Computed values

| compound | space group | system | observed | theory | remark | result |
|---|---|---|---|---|---|---|
| w-BN | P63mc | -1.2% biaxial strain in the (10-10) plane | BN (cubic, F-43m): hole mobility 500 cm²/(V s) (5e+18 carriers per cm³, Hall mobility, p-type); unstrained BN (cubic, F-43m): electron mobility 200 cm²/(V s) (300 K) | PBEsol on HSE06 bands + spin-orbit coupling | - | isotropic average of the electron mobility at T = 300 K 3251 cm²/Vs; 300 K electron mobility averaged within the strain plane 3507 cm²/Vs; μ_e,⊥(300 K) along the strain-plane normal 2737 cm²/Vs; hole mobility at 300 K averaged over x, y and z 894.5 cm²/Vs; average hole mobility in the strained plane at 300 K 1076 cm²/Vs; μ_h,⊥ (⊥ to strained plane, T = 300 K) 531.7 cm²/Vs |
| rutile MgF2 | P42/mnm | - | volume 10.73 Å³/atom (diffraction) | DFT-PBEsol | doubtful | volume per atom 11 Å³/atom |
| YAlN2 | #156 | +3% biaxial strain in the (0001) plane | - | DFT-r2SCAN | - | electron band mass 0.24 m_e |
| GaB2N2P | #119 | +1.2% biaxial strain in the (001) plane | - | DFT-PBEsol | - | strain perpendicular to the (001) plane -0.790 % |
| Sc2PC2 | #139 | - | - | AM05 | - | volume per atom 12 Å³/atom |
| ZrTi2C3 | #164 | - | - | DFT-PBEsol | - | resistivity ρ at 300 K 15 μΩ-cm |
| zinc blende aluminum arsenide | #216 | at 0.5 GPa | AlAs (F-43m) at ambient pressure: electron mass 0.34 m_e (300 K, density-of-states, per valley) | DFT-PBEsol | - | electron band mass 0.31 m_e |
| GaAlP2 | #115 | - | - | optB88-vdW | - | electron band mass 0.19 m_e |
| ScAl2N3 | #119 | - | - | DFT (LDA) | - | wavenumber of the lowest-lying optical phonon at the Brillouin zone centre (negative if imaginary) 211.4 cm^-1; average high-frequency dielectric constant 5.461; directionally averaged long-wavelength refractive index 2.337; optical birefringence (extraordinary minus ordinary) 0.032 |
| ZrPt2Si2 | #139 | - | - | PET-OMAD-S (machine-learned potential) | without LO-TO splitting | maximum zone-center phonon frequency (no LO-TO splitting) 566 cm^-1 |
| MoPt2 | #71 | - | - | MS2 | doubtful: it includes the strain energy of another functional's geometry | heat of formation -0.4 eV per atom |
| rhombohedral germanium telluride | - | +1% biaxial strain in the (0001) plane | unstrained GeTe (Fm-3m): volume 26.81 Å³/atom (diffraction) | DFT-r2SCAN | - | volume per atom 28 Å³/atom |